DFT results

Q: What does DFT (PBEsol) give for NaAg2InCl6 in R3 (-4.5% biaxial strain in the (0001) plane, other dimensions held)?
A: The strain energy is 27.79 meV per atom and the mean biaxial stress (tension positive) is -4.617 GPa.

Task: estimate the DFT (r2SCAN) result for Mg₂Cu₃Sb in P3̄m1.
Answer: V/N 16 Å³/atom

Q: What does MACE-MPA-0+D3(BJ) (machine-learned potential) give for Y2ScAlS6 in R3?
A: The modulus of rigidity (Hill average) is 29.64 GPa, the isotropic Young's modulus in the Voigt–Reuss–Hill (VRH) scheme is 79.23 GPa, the C11 is 132.2 GPa, the C12 is 79.42 GPa, the C13 is 57.97 GPa and the C33 is 93.42 GPa.

Task: estimate the LAK result for Si₂SnGe in Cc (+2% uniaxial deformation along [001], cell otherwise fixed).
Answer: strain energy 4.460 meV per atom and uniaxial stress (+ tensile, − compressive) 2.845 GPa

Task: estimate the DFT-LDA result for Nb5Ru in P4/mmm.
Answer: computed band-gap energy 0.0 eV

Task: estimate the DFT (r2SCAN) result for VTa2Mo in P4/mmm.
Answer: V/N 16 Å³/atom

Q: What does r²SCAN+rVV10 give for CoC₂N₂S₂ in C2/m (under 1 GPa)?
A: The frequency of the lowest Γ-point optical mode (negative values denote imaginary frequencies) is 148.3 1/cm.

Task: estimate the DFT (PBEsol) result for Hf₂S in P6₃/mmc (biaxial ε∥ = -1.2%, (101̄0) plane).
Answer: frequency of the lowest Γ-point optical mode (negative values denote imaginary frequencies) 75.62 1/cm

Q: What does hybrid DFT (HSE06) give for Ba₈Ge₂AsP in I4/mmm?
A: The computed band-gap energy is 0.0 eV.

Q: What does RPA@r²SCAN give for Sr₂AlO₃H in I4mm?
A: The ΔEf is -2.7 eV atom⁻¹.

Task: estimate the DFT (r2SCAN) result for LiScIrSb in F4̄3m.
Answer: ΔEf -0.9 eV atom⁻¹

Task: estimate the DFT (PBEsol) result for CaGe₂O₅ in P1̄ ((100) plane strained biaxially by +2%, remaining dimensions unchanged).
Answer: mean biaxial stress (tension positive) 6.225 GPa

Q: What does SCAN+rVV10 give for Ge₂Sn₃Si₂C in Amm2?
A: The D(E) averaged from about 0.4 eV below to about 0.4 eV above EF is 0.258 states/eV per atom.

Q: What does DFT (PBEsol) give for ScInO in R-3m (remark: without LO-TO splitting)?
A: The highest-frequency Γ mode without LO–TO splitting is 496 1/cm.

Task: estimate the DFT (PBEsol) result for ScGaAl₂N₄ in Cm (uniaxial strain ∥ [001]: -2%).
Answer: strain energy 3.085 meV per atom and uniaxial stress (+ tensile, − compressive) -4.070 GPa

Task: estimate the r²SCAN+D4 result for Mg2Hg2Se3Te in P3m1 (-1% biaxial strain in the (0001) plane).
Answer: V/N 29 Å³/atom

Task: estimate the r²SCAN+D3(BJ) result for B₅P₄Sb in Imm2 (remark: doubtful: it includes the strain energy of another functional's geometry).
Answer: ΔEf -0.3 eV atom⁻¹

Task: estimate the r²SCAN+D3(BJ) result for PdO₂ in P6₃mc ((0001) plane strained biaxially by +1.5%, remaining dimensions unchanged).
Answer: mean NN distance 2.024 Å, smallest first-neighbour distance of palladium 2.024 Å and distance from palladium to the furthest atom in its first coordination sphere 2.024 Å

Task: estimate the WC result for InSnI₂Br in Cm (remark: doubtful: it includes the strain energy of another functional's geometry).
Answer: ΔEf -0.7 eV atom⁻¹

Q: What does DFT (r2SCAN) give for Al₂B₃As₃Sb₂ in Imm2 (under 16 GPa) (remark: doubtful: the k-mesh, or the interpolation on it, may be too coarse)?
A: The a is 3.410 Å, the b-axis lattice constant is 3.605 Å, the cell parameter along the c axis is 27.02 Å, the theoretical density is 5.546 g/cm^3, the mean NN distance is 2.127 Å and the distance from aluminum to the furthest atom in its first coordination sphere is 2.513 Å.

Task: estimate the DFT-LDA result for Ga₂Te₃ in I4₁md ((001) plane strained biaxially by +1.5%, remaining dimensions unchanged).
Answer: computed band-gap energy 0.9 eV
Measurements on unstrained Ga2Te3 (sphalerite type, F-43m) find a band gap of 1.1 eV.

Task: estimate the DFT (PBEsol) result for Ta₂Ge in I4/mcm.
Answer: V/N 17 Å³/atom

Q: What does DFT-LDA give for LaRhSi₃ in I4mm?
A: The ΔEf is -0.9 eV atom⁻¹.

Task: estimate the rVV10 result for HfSn₃S₄Se₄ in P3m1.
Answer: ΔEf -0.6 eV atom⁻¹

Q: What does DFT (r2SCAN) give for MgAgCl₃ in R3̄ (biaxial ε∥ = +1.5%, (0001) plane)?
A: The static relative permittivity is 9.

Q: What does GFN1-xTB (tight binding) give for WZ InP (uniaxial strain ∥ [11̄00]: -0.75%) (remark: without LO-TO splitting)?
A: The highest-frequency Γ mode without LO–TO splitting is 338 1/cm.
As measured, InP (F-43m) has a highest zone-centre phonon of 304 cm⁻¹ (at room temperature, by Raman scattering, on a single crystal).

Task: estimate the WC result for BaCaS₂ in R3̄m (biaxial ε∥ = +0.8%, (0001) plane).
Answer: V/N 27 Å³/atom

Q: What does r²SCAN+rVV10 give for PbAs₂S₄ in R3̄m?
A: The ΔEf is -0.3 eV atom⁻¹.

Q: What does r²SCAN+D3(BJ) give for SnZr2S3Se3 in P3m1?
A: The V/N is 24 Å³/atom.

Task: estimate the DFT (PBEsol) result for Hf₃TaAs in Pm3̄m.
Answer: Poisson's ratio (Hill) 0.307, isotropic aggregate VP 4.182 km s⁻¹, polycrystalline shear wave velocity 2.208 km s⁻¹ and θD from elastic constants 260.0 K

Task: estimate the GW (G0W0 from HSE06) result for AlB3N4 in P-4m2 (+3% uniaxial strain along [110], other dimensions held).
Answer: computed band-gap energy 5.1 eV

Q: What does DFT (r2SCAN) give for NbAl in Cmmm?
A: The V/N is 17 Å³/atom.